Ta4GaC2P [P-6m2] by r²SCAN => phonon contribution to the basal-plane electrical resistivity at 300 K 15.76 uOhm cm, phonon-limited resistivity along the c axis at 300 K 59.27 uOhm cm, total EPC strength λ 0.454, mean free path le of conduction electrons at 300 K 7.108 nm
monoclinic MoOBr2I2 [No. 12] by rVV10 => cell volume per atom 28.2 Å³/atom
triclinic HgAg2Cl3I [No. 1] by PBEsol => electron band mass 0.31 m0
monoclinic BiSbTe2I2 [No. 6] by optB88-vdW => lowest q = 0 optical phonon frequency ν_opt (minus sign if imaginary) 45.21 cm-1
monoclinic Tl2NaRbBrCl3 [No. 6] by PET-OMAD-S (machine-learned potential) => lowest q = 0 optical phonon frequency ν_opt (minus sign if imaginary) 22.83 cm-1
niobium gallium carbide MAX phase [No. 194], +2.4% (10-10) biaxial strain, out-of-plane dimension fixed by r²SCAN => lowest q = 0 optical phonon frequency ν_opt (minus sign if imaginary) 73.86 cm-1
monoclinic BiSb3STe5 [No. 6], [001] axis strained uniaxially by +2.4% by SevenNet-0+D3(BJ) (machine-learned potential) => cell volume per atom 30.9 Å³/atom
Al2WO6 [P-31m], at 2.5 GPa by r²SCAN (remark: without LO-TO splitting) => highest Γ-point phonon frequency 890 cm-1
rhombohedral AlSiTe [No. 166] by r²SCANh => computed direct gap Eg,dir 2.057 eV
monoclinic Ni2PdCu [No. 10] by LDA => density of states within about 0.4 eV of the Fermi energy 1.457 states/eV per atom, spin polarization P close to the Fermi level -40.75 %, maximum spin magnetic moment on a single atom 0.562 μ_B
hexagonal Al2C [No. 194] by r²SCAN => cell volume per atom 13.1 Å³/atom
cubic zirconium disulphide [No. 227] by SCAN (remark: doubtful: it includes the strain energy of another functional's geometry) => ΔHf -1.80 eV/atom [experimental value: ZrS2 (P-3m1): formation enthalpy -576.9 kJ/mol (at 298 K)]
AgNi5 [Pmmm], on the lattice of AgCu5 by HSEsol => total magnetic moment per atom 0.74 μ_B/atom
orthorhombic hydrogen chloride, under 1 GPa pressure by r²SCAN+D4 => computed direct gap Eg,dir 6.503 eV
orthorhombic Pt2NiNb [No. 59] by N12 => cell volume per atom 14.3 Å³/atom
HgPb3S2Se2 [Pmm2] by r²SCAN => lowest q = 0 optical phonon frequency ν_opt (minus sign if imaginary) -54.89 cm-1